Calculated properties

According to PBE+D3(BJ), Ti5AlI2 (I4/mmm) (-3% uniaxial strain along [001]) has a mean transverse strain of 0.504 %.
According to vdW-DF, intermetallic Cu3In (P-3m1, trigonal) has an energy of formation of 0.25 eV per atom.
At the WC level, intermetallic Fe2CoPd5 (P4/mmm, tetragonal) shows a net moment of 1.21 μB per atom.
According to r²SCAN, hafnium (Hf) (Fm-3m, cubic) has a density of 13.30 g/cm³, a mean distance to the nearest neighbour of 3.159 Å, a lattice constant a of 4.468 Å and a shortest distance from Hf to another atom of 3.159 Å. Measurements on Hf (hexagonal, P63/mmc) find a density of 13.31 g/cm³ (298 K).
At the WC level, vanadium tantalum niobium carbide (VTaNbC3) (P-3m1, trigonal) (P-3m1-ordered, unlike-pair fraction 33%) shows a computed band gap of 0.00 eV.
At the PBE+D3(BJ) level, Mo2Se7TeW2 (P3m1, trigonal) shows a lattice constant a of 3.304 Å, a lattice constant c of 25.77 Å, a density of 8.451 g/cm³ and a mean distance to the nearest neighbour of 2.547 Å.
At the rev-vdW-DF2 level, iron oxychloride (FeOCl) (P2/c, monoclinic) (under uniaxial strain of -1% in the [100] direction) shows a lattice constant a of 3.317 Å, a lattice constant b of 7.826 Å, a lattice constant c of 4.899 Å, a density of 3.741 g/cm³, a mean distance to the nearest neighbour of 2.056 Å and a shortest distance from Cl to its first shell of neighbours of 2.344 Å. As measured, unstrained FeOCl (Pmmn) has a density of 3.606 g/cm³ (single crystal, X-ray density).
At the GGA-PBEsol level, GeO4Si (C2221, orthorhombic) (remark: doubtful: it includes the strain energy of another functional's geometry) shows an energy of formation of -2.18 eV per atom.
According to GGA-PBE, strontium tin selenide (SrSnSe2) (Fd-3m, cubic) has an energy of formation of -1.21 eV per atom.
At the GGA-PBEsol level, scandium aluminum nitride (ScAlN2) (P4/mmm, tetragonal) shows a bulk modulus of 227 GPa.
According to rigid-ion Morse (force field), ZnSc2O4 (Fd-3m) has a bulk modulus of 168 GPa.
At the GGA-PBE level, C2PbSi (P3m1, trigonal) ((10-10) biaxial strain, ε = -0.5%) (remark: doubtful) shows a static permittivity of 15.2.
At the PBE+U level, EuPd2Bi2 (P4/nmm) shows a largest spin moment on one atom of 6.750 μB.
At the HSE06@PBE level, FH2La (P6/mmm, hexagonal) (under uniaxial strain of +1% in the [11-20] direction) shows a computed band gap of 3.17 eV.
At the SevenNet-l3i5+D3(BJ) (machine-learned potential) level, zirconium tin selenide (ZrSn3Se8) (P-3m1, trigonal) shows a volume of 25.9 Å³ per atom.
At the DFT-LDA level, scandium bismuth iron oxide (ScBi2FeO6) (R3, rhombohedral) ((0001) biaxial strain, ε = +2%) (remark: not the ground state; doubtful) shows a mean electron mass of 3.34 electron masses.
At the CHGNet 0.3.0 (machine-learned potential) level, Ba2MgCrO6 (P4/mmm) (remark: without LO-TO splitting) shows a top optical phonon of 616 cm⁻¹.
According to MACE-MPA-0 (machine-learned potential), intermetallic MnFeNi6 (P4/mmm, tetragonal) (under uniaxial strain of +2.4% in the [001] direction) has a volume of 11.4 Å³ per atom.
At the SCAN level, antiperovskite CInY3 (remark: doubtful: it includes the strain energy of another functional's geometry) shows an energy of formation of -0.75 eV per atom.
At the GGA-PBE level, intermetallic ZnIn2 (I4/mcm, tetragonal) shows a lattice constant a of 7.031 Å, a lattice constant c of 5.576 Å, a density of 7.109 g/cm³, a mean distance to the nearest neighbour of 2.928 Å, a shortest distance from In to its first shell of neighbours of 2.998 Å and a longest distance from In to its first shell of neighbours of 3.754 Å.
According to PET-OMAD-S (machine-learned potential), indium sodium oxide (InNaO) (P4/mmm, tetragonal) ((001) biaxial strain, ε = +1.2%) has an energy relative to the unstrained cell of 1.385 meV/atom and a mean in-plane stress, positive in tension of 1.082 GPa.
According to GGA-PBEsol, a sheet of ZrSn2S6 has a computed band gap of 0.87 eV.
At the GGA-PBE level, KSn2Cl5 (I4/mcm) (at 1 GPa) shows a hole mass (harmonic mean over directions) of 1.432 m_e.
At the r2SCAN+D3(BJ) level, magnesium tin oxide (MgSn5O6) (Pm, monoclinic) (external pressure of 5 GPa) shows a longest distance from Mg to its first shell of neighbours of 2.001 Å and a change in volume of -11.20 %.
At the GGA-PBEsol level, barium strontium zirconium oxide (BaSrZr2O6) (Pmm2, orthorhombic) (under uniaxial strain of +1.5% in the [001] direction) shows a volume of 14.5 Å³ per atom.
At the GGA-PBEsol level, niobium zirconium molybdenum oxide (Nb2ZrMoO8) (Pmm2, orthorhombic) (under uniaxial strain of -3% in the [010] direction) shows a lattice constant a of 3.415 Å, a lattice constant b of 3.567 Å, a lattice constant c of 9.942 Å, a density of 6.870 g/cm³, a mean distance to the nearest neighbour of 2.091 Å and a shortest distance from O to its first shell of neighbours of 2.046 Å.
At the GGA-PBEsol level, Ru3Cu3Al2 (R-3m) (on the lattice of Ag3Cu3Al2) shows a density of states within about 0.2 eV of the Fermi level of 0.878 states/eV per atom.
At the MACE-MPA-0 (machine-learned potential) level, rubidium lanthanum copper oxide (RbLaCuO3) (Imm2, orthorhombic) shows an energy of formation of -1.94 eV per atom.
According to r²SCAN, CHgOSn (R3m, rhombohedral) (shear strain of +1.8% between the [1-100] and [0001] directions) has a lowest optical phonon at the zone centre (negative if imaginary) of 32.71 cm⁻¹.
At the GGA-PBE level, LuGa3Te4 (I422) shows an energy of formation of -0.38 eV per atom.
According to PBEsol+D3, wurtzite gallium arsenide (P63mc, hexagonal) ((10-10) biaxial strain, ε = +2%) (remark: without LO-TO splitting) has a top optical phonon of 266 cm⁻¹. Experimentally, GaAs (P63mc) has a highest zone-centre phonon of 267 cm⁻¹ (nanostructure, Raman scattering at room temperature).
At the vdW-DF level, titanium niobium oxide (TiNbO4) (I-4m2, tetragonal) ((001) biaxial strain, ε = -1.2%) shows a net moment of 0.11 μB per atom.